Computed values

formula, space group, lab value, method, result
hexagonal CrH, P63/mmc, "bulk modulus = 248 GPa (298 K, DAC XRD compression)", r2SCAN+D4, bulk modulus K 89 GPa
zinc-blende GaSb, F-43m, "C44 = 43.22 GPa (single crystal, 300 K)", HSE06+D3, elastic modulus C33 94.8 GPa; elastic modulus C44 48.5 GPa; elastic modulus C66 48.5 GPa
chalcopyrite cadmium germanium phosphide, -, formation enthalpy = -97.2 kJ/mol, rev-vdW-DF2, enthalpy of formation -0.10 eV/atom
Mn7SiO12, "I4_1/acd, #142", -, r2SCAN+U, isotropic shear modulus 66.4 GPa; isotropic Young's modulus 178 GPa; isotropic Poisson's ratio 0.338; elastic modulus C11 276 GPa; elastic modulus C12 128 GPa; elastic modulus C13 133 GPa
MnP-type palladium monogermanide, "Pnma, #62", -, rev-vdW-DF2, enthalpy of formation -0.45 eV/atom
hemimorphite (Zn4Si2O7(OH)2·H2O), -, -, vdW-DF-cx, calculated minimum direct band gap 3.48 eV
L12 Zr3Al, -, -, optB86b-vdW, total magnetic moment per atom 0.00 μ_B/atom
tetragonal CsAuBr3 perovskite, -, -, SCAN, V/N 34.5 Å3/atom
cubic cobalt monoxide, "Fm-3m, #225", "ordered moment = 3.8 μB (rock salt, for Co)", r2SCAN+rVV10, spin magnetic moment of Co 2.50 μB
CsBiGeS4, P21/c, -, vdW-DF2, unit-cell parameter a 6.906 angstrom; b lattice parameter 7.187 angstrom; c-axis length 19.695 angstrom; interaxial angle β 112.89 deg
CrB-type scandium monosilicide, -, -, vdW-DF3-opt2, enthalpy of formation -0.87 eV/atom
zinc blende boron arsenide, -, -, rev-vdW-DF2, enthalpy of formation -0.04 eV/atom
lacunar spinel AlV4S8, "F-43m, #216", -, PBE0, V/N 18.4 Å3/atom
silicon (Si), -, "C33 = 166.1 GPa (single crystal, sample axes, axes 1 and 2 not cube axes, laser ultrasonics group velocity), C44 = 79.6 GPa (diamond, single crystal, pure)", LDA, elastic modulus C33 161 GPa; elastic modulus C44 75.4 GPa; elastic modulus C66 75.4 GPa
rock salt strontia, "Fm-3m, #225", volume = 17.18 Å³/atom (diffraction), "MACE-MPA-0 (a learned potential that was trained on PBE), at its own relaxed structure and not DFT's", V/N 17.5 Å3/atom
hcp Hf, P63/mmc, volume = 22.38 Å³/atom (diffraction), r2SCAN+D4, V/N 22.3 Å3/atom